Calculated properties

formula & space group & system & experimental value & functional & atomic volume [Å3/atom] \\
\hline
Li2 S4 Sn1 Sr1 & I$\bar{4}$2m & uniaxial strain ∥ [100]: +2.4% & unstrained Li2 S4 Sn1 Sr1 (I-42m): volume = 21.94 Å³/atom (296 K, diffraction) & DFT (r2SCAN) & 23 \\
Au1 Co1 V1 Y1 & Amm2 & at 5 GPa & - & DFT (PBEsol) & 17 \\
Hf1 S4 Sn1 & Imma & -1.5% isotropic strain within the (010) plane & - & DFT (PBE) & 24 \\
TaCrN2 & Imm2 & - & - & SCAN & 9 \\
N2 Ta1 W1 & Pmm2 & -3% isotropic strain within the (100) plane & - & PET-OMat-S (machine-learned potential) & 10 \\
Fe1 Mn1 Pd6 & P4/mmm & - & - & DFT (PBEsol) & 14 \\
Co4TiGeO8 & Cm & - & - & PBE+U & 11 \\
rock salt HfC & - & - & - & SCAN & 12 \\